When hexagonal Cu10 Sc1 Sr1 in #191 is calculated with DFT (PBE), the average volume per atom is 15.2 Å^3/atom.
We ran DFT (PBE) on TaNb3Bi4 in Pmm2 (+2% uniaxial strain along [001]) and found that its calculated bandgap energy is 0.00 eV.
When orthorhombic Ag1 Sc1 Se2 in #19 is calculated with DFT (PBEsol), the average volume per atom is 21.3 Å^3/atom.
We ran DFT (PBE) on Mg5S4Se in R3m and found that its electron effective mass m* is 0.25 m_e.
When cubic PbTiO3 in #221 (Pmmm initial structure) is calculated with PET-OMat-S (machine-learned potential), the ΔE relative to P4mm is 39.85 meV per atom.
We ran RPBE on TiW2NbO8 in Pmmm and found that its electronic DOS in a window of about ±0.4 eV centered on the Fermi energy is 0.468 states/eV per atom.
We ran PBE+D3(BJ) on wurtzite GaAs in P63mc and found that its calculated minimum direct band gap is 0.399 eV. When GaAs (zincblende, F-43m) is measured, the band gap is 1.42 eV (300 K, spectroscopic ellipsometry).
When monoclinic Al1 As5 Ga7 P3 in #8 is calculated with GFN1-xTB (tight binding), the G_Hill is 32.26 GPa and the Young's modulus E in the Hill approximation is 82.35 GPa.